formula & symmetry & system & experiment & theory & mean atomic volume [Å3/atom] \\
\hline
D022 VNi$_{3}$ & - & - & volume = 11.14 Å³/atom (diffraction) & DFT (r2SCAN) & 10.9 \\
Ag2InGaS4 & I-4 & -1.6% uniaxial strain along [001] & - & DFT (PBE) & 23.6 \\
ordered In$_{0.75}$Ga$_{0.25}$Te$_{0.5}$Se$_{0.5}$ & #156 & +2.4% biaxial strain in the (0001) plane & - & r²SCAN+D3(BJ) & 32.4 \\
HoNi₃Ga₇ & R3̄c & - & - & DFT (PBE) & 15.8 \\
ordered Sn$_{0.4}$Ge$_{0.2}$Si$_{0.4}$ & #44 & +2.4% uniaxial strain along [100] & - & LAK & 27.7 \\
KSnI2Br & Amm2 & at 6 GPa & - & DFT (PBEsol) & 35.4 \\
Sr$_{3}$CoNiO$_{6}$ & #167 & - & - & PBE+U & 13.1 \\
CdZn$_{2}$SeTe$_{2}$ & #8 & +1.2% biaxial strain in the (010) plane & - & Stillinger-Weber (force field) & 28.4 \\